Computed values

In experiments on undoped Ti2Sr3O7 (layered perovskite, I4/mmm), the band gap is 3.2 eV. r2SCAN+rVV10 gives an Ir dopant on a Sr site (Ir_Sr) (9-fold site) in Ruddlesden–Popper Ti2Sr3O7 (space group I4/mmm, No. 139) (substitution level 1/12) a computed widest band gap in the vicinity of the Fermi level of 1.258 eV and a computed energy of the lowest unoccupied state relative to the highest occupied state of 1.258 eV.
In the lab, Ge (Fd-3m) shows a volume of 22.63 Å³/atom (298 K, diffraction). DFT-LDA gives hexagonal-diamond Ge (space group P63/mmc) an atomic volume of 22.6 Å³ per atom.
r2SCAN meta-GGA predicts that Ca2La2Pd2CuAg (space group Cm) has a bulk modulus of 53 GPa.
r2SCAN meta-GGA gives Al2GaAsSb2 (space group I-4m2, No. 119) a directional harmonic mean hole mass ⟨1/mh*⟩⁻¹ of 0.163 mₑ.
PBEsol+DMFT predicts that Hf4Cr2CN5 (space group P-3m1) has a maximum dynamically screened moment of a d shell in the paramagnetic state of 2.722 μ_B and a largest instantaneous d-shell moment m_inst of 3.010 μ_B.
r2SCAN meta-GGA predicts that TaCuZn2 (space group P4mm) has an electronic density of states near the Fermi level (within about 0.4 eV) of 0.383 states/eV per atom.
PET-OMAD-S (machine-learned potential) predicts that a (110)-oriented surface of WTaN2 (space group Cmc21, No. 36) (film 4.1 angstroms in thickness) has a surface energy γ of 2.54 J/m2.
DFT-LDA gives a (11-20)-oriented surface of CuSrAs (space group P-6m2, No. 187) (film 6.2 angstroms in thickness) (remark: doubtful: it includes the strain energy of another functional's geometry) a surface energy γ of 1.06 J/m2.
r2SCAN meta-GGA predicts that CsRb4F5 (space group C2/m) (remark: doubtful) has a directional harmonic mean hole mass ⟨1/mh*⟩⁻¹ of 4.144 mₑ.
r2SCAN+SOC predicts that a neutral Mg-site vacancy (V_Mg) in MgBa2P2 (space group Ibam, No. 72) (30-atom supercell, elemental reference states) (remark: doubtful: it includes the strain energy of another functional's geometry) has a defect formation energy of 2.94 eV.
SevenNet-0 (machine-learned potential) gives ZnCu2SiS3Se (space group Ama2, No. 40) a bulk modulus of 70 GPa.
r2SCAN meta-GGA predicts that a neutral O-site vacancy (V_O) in cubic perovskite strontium ferrate(IV) (space group Pm-3m, No. 221) (35-atom supercell) has an electronic density of states near the Fermi level (within about 0.4 eV) of 0.182 states/eV per atom, a spin polarization near EF of -8.87 %, a total magnetic moment per cell of 29.04 μ_B and a maximum site-projected spin moment of 3.585 μ_B.
r2SCAN meta-GGA predicts that a Te dopant on a Se site (Te_Se) (2-fold site) in a sheet of SnWS2Se2 (8.33% Te-doped) has an electronic density of states near the Fermi level (within about 0.4 eV) of 0.346 states/eV per atom.
r2SCAN meta-GGA predicts that Ti2CoCuAl4 (space group R-3m) has an electronic density of states near the Fermi level (within about 0.4 eV) of 0.755 states/eV per atom.
r2SCAN meta-GGA predicts that the (100) surface of Pd5Ag4 (space group I4/mmm) (16.8 Å film) has a vacuum work function of 4.46 eV.
DFT (PBEsol) predicts that InAu5Pd6 (space group Immm, No. 71) has an electronic density of states near the Fermi level (within about 0.4 eV) of 0.578 states/eV per atom.
DFT (PBEsol) gives a (110)-oriented surface of Bi2Ba5O2 (space group C2/m, No. 12) (film 10.3 angstroms in thickness) a computed Eg^dir of 0.565 eV.
DFT (PBEsol) predicts that a (001)-oriented surface of AgW6 (space group C2/m, No. 12) (film 10.5 angstroms in thickness) has a surface energy γ of 4.37 J/m2.
GAM predicts that a (010)-oriented surface of Cu2Sr3O5 (space group Immm, No. 71) (film 7.8 angstroms in thickness) (remark: doubtful: the gap is so narrow that the bands may be crossed or inverted) has a computed E_gap of 0.07 eV.
r2SCAN meta-GGA gives a 2D sheet of ordered MoSSe0.5Te0.5 (space group Cm, No. 8) (2 monolayers) a computed E_gap of 0.94 eV.
r2SCAN meta-GGA gives Pb substituting for In in In2Si2O7 (space group C2/m) (1 in 6) a unit cell dimension a of 6.722 Å, a unit-cell parameter b of 8.694 Å, a c lattice constant of 4.708 Å, a mean distance between the dopant and its 6 nearest neighbours of 2.363 Å and a relative change in volume per atom of 1.864 %.
PET-MAD-S 1.6 (machine-learned potential) gives Mg2Zr5ScRu4 (space group I4/mmm) a heat of formation of -0.44 eV/atom.
DFT-LDA predicts that a (110) film of Hf2ZnIn (about 8 Å thick, with Mg for the outermost In) has a vacuum work function of 3.56 eV.
optB86b-vdW predicts that the (110) surface of LiBi (space group P4/mmm) (7.1 Å film) has an electronic density of states near the Fermi level (within about 0.2 eV) of 0.473 states/eV per atom.